HISS+SOC predicts that LiSrAs (space group P4/nmm) has a V/N of 23 Å3/atom. In the lab, LiSrAs (Pnma) shows a volume of 23.13 Å³/atom (295 K, diffraction).
LDA predicts that ordered Ba$_{0.5}$Ca$_{0.5}$ZnPb (space group P$\bar{3}$m1) has a calculated E$_{gap}$ of 0.0 eV.
PBEsol gives NaRb$_2$TeF (space group P4/mmm) an electron effective mass of 0.25 m₀.
PBEsol gives silica (SiO$_2$) (space group I$\bar{4}$) a V/N of 16 Å3/atom. Experiment gives SiO2 (P3221) a volume of 12.54 Å³/atom (diffraction).
AM05 gives YZrSn$_4$ (space group F$\bar{4}$3m) a mean density of states in a window of roughly ±0.2 eV centred on E$_F$ of 1.065 states/eV per atom.
r2SCAN+rVV10 gives ZrWSe2Te2 (space group P3m1) a formation energy from the elements of -0.6 eV atom⁻¹.
TM predicts that In$_2$SbSe (space group P4/mmm) (remark: doubtful) has a mean Fermi velocity ⟨v$_F$⟩ of 9.801 10⁵ m/s.
WC gives Mg$_2$ZnTe$_3$ (space group P$\bar{3}$m1) a mean density of states in a window of roughly ±0.2 eV centred on E$_F$ of 0.257 states/eV per atom.
r²SCAN gives ordered Cu$_2$SiTe$_{2.5}$S$_{0.5}$ (space group Cm) a calculated E$_{gap}$ of 0.0 eV.
MACE-MPA-0 (machine-learned potential) predicts that Ba3SrPt4Ni4 (space group Pmm2) has a bulk modulus K of 80 GPa.
LDA predicts that yttrium fluoroselenide (YSeF) (space group Pnma) has a V/N of 21 Å3/atom. In experiments on it, the volume is 21.28 Å³/atom (diffraction).
r²SCAN predicts that MoPt2-type VNi$_2$ (under uniaxial strain of +1% in the [001] direction) has a mean density of states in a window of roughly ±0.2 eV centred on E$_F$ of 0.819 states/eV per atom, a mean Fermi velocity ⟨v$_F$⟩ of 3.583 10⁵ m/s, a strain energy E$_s$ of 0.910 meV atom⁻¹ and a uniaxial tensile stress (negative in compression) of 2.639 GPa.
PBEsol predicts that Na2SnTeO6 (space group R3) (+1% uniaxial strain along [0001]) has a static k value of 8.
PBEsol gives hcp Au (space group P63/mmc) (started as hcp) (remark: doubtful: two programs disagree under PBEsol) a phonon-limited basal-plane resistivity at room temperature of 2.815 μΩ-cm and a λ$_{ep}$ of 0.206. Measurements on Au (Fm-3m) find a resistivity of 2.22 μΩ cm (293 K) and an electron–phonon coupling constant of 0.13 (femtosecond pump-probe reflectivity).
BEEF-vdW gives rutile tin dioxide (space group P4$_2$/mnm) (under uniaxial strain of -0.8% in the [110] direction) (remark: without LO-TO splitting) an ω$_{max}$(Γ) of 712 cm^-1. Experiment gives unstrained SnO2 (rutile, P42/mnm) a highest zone-centre phonon of 779.5 cm⁻¹ (powder, 80 K, Raman spectroscopy).
r2SCAN+rVV10 predicts that YZrCo$_3$Al (space group R3m) has a calculated E$_{gap}$ of 0.0 eV.